DFT results

Formula  Symmetry  System  observed  Theory  Remark  Calculated band gap [eV]
trigonal Sn$_{3}$GeS$_{2}$Se$_{6}$  P3m1  +0.8% (0001) biaxial strain  -  HSE06+D3(BJ)  -  0.77
rhombohedral YScIn$_{2}$N$_{4}$  R$\bar{3}$m  -  -  evGW0@r2SCAN  -  2.86
tetragonal silver aluminum diselenide  P$\bar{4}$m2  -  AgAlSe2 (I-42d): band gap 2.7 eV (powder, diffuse reflectance)  HSE06 hybrid DFT  -  1.84
GaAl3AsSb3  Amm2  at 2 GPa  -  PBE0  -  1.25
MgCd3Zn2Se6  P3m1  +2.4% biaxial strain in the (11-20) plane, other dimensions held  -  GGA-PBEsol  -  0.59
trigonal CoNiCuGa$_{2}$  P3m1  -  -  HSE06 hybrid DFT  -  0.00
triclinic Nb$_{2}$MoO$_{8}$  P1  (001)-plane biaxial strain: +2.4%, cell clamped out of plane  -  DFT-LDA  -  1.64
tetragonal KHI$_{2}$  I4/mcm  (001)-plane biaxial strain: +3%, cell clamped out of plane  -  DD-r2SCANH  -  5.97
monoclinic Li$_{2}$SiSe$_{3}$  Cc  -  -  GGA-PBEsol  -  2.56
tetragonal RbCaAs  P4/nmm  -  -  HSE06 hybrid DFT  -  2.00
rutile germanium oxide  P4$_{2}$/mnm  +2.25% shear deformation between [001] and [110]  unstrained GeO2 (rutile, P42/mnm): band gap 4.68 eV  B3LYP  -  3.65
orthorhombic Sc$_{2}$TiNb$_{3}$Mo$_{3}$Ga$_{3}$  Cmm2  -  -  GGA-PBEsol  doubtful: it relaxed to a cell whose proportions differ from the given one's by over 8%  0.00
tetragonal KBiTi$_{2}$O$_{6}$  P4mm  -  K0.5Bi0.5TiO3 (alloy, P4mm): optical gap 3.01 eV (ceramic, direct-gap Tauc plot, UV-visible Tauc plot)  HSE06 hybrid DFT  -  3.75
hexagonal ZrNi$_{2}$Sn  P6$_{3}$/mmc  lattice parameters set to ZrNi$_{2}$Al values  unstrained ZrNi2Sn (Heusler, Fm-3m): band gap 0 eV (a metal, no gap)  HSE06 hybrid DFT  -  0.00
hexagonal Au$_{5}$Cu  P$\bar{6}$2m  lattice parameters set to Au$_{5}$Ag values  -  HSEsol  -  0.00
cubic MgPd$_{2}$Ag  Fm$\bar{3}$m  -  -  HSE06 hybrid DFT  -  0.00
monoclinic BaLaAu$_{2}$Sn$_{2}$  C2/m  -  -  WC  -  0.00
rhombohedral Au$_{2}$LiZn$_{4}$  R$\bar{3}$m  -  -  r2SCAN meta-GGA  -  0.00
hexagonal Mn$_{2}$Ge  P6$_{3}$/mmc  +1.5% shear deformation between [0001] and [11$\bar{2}$0]  -  HISS  -  0.00
NaHS  I4/m  -  -  SCAN0  -  5.02
Cd5S4Te  I-4m2  -  CdS0.8Te0.2 (alloy): optical gap 2.0 eV (film, direct allowed transition, Tauc plot)  SCAN+rVV10  -  0.81
tetragonal ordered In$_{0.5}$Ga$_{0.5}$Sb  P$\bar{4}$m2  4/4 SL  In0.5Ga0.5Sb (alloy, F-43m): band gap 0.34 eV  SOGGA  -  0.00
rhombohedral Hf$_{2}$Ta$_{3}$Pt  R$\bar{3}$m  -  -  r2SCAN+SOC  -  0.00
tetragonal MgSc$_{3}$Pt$_{2}$  P4/mmm  -  -  WC  -  0.00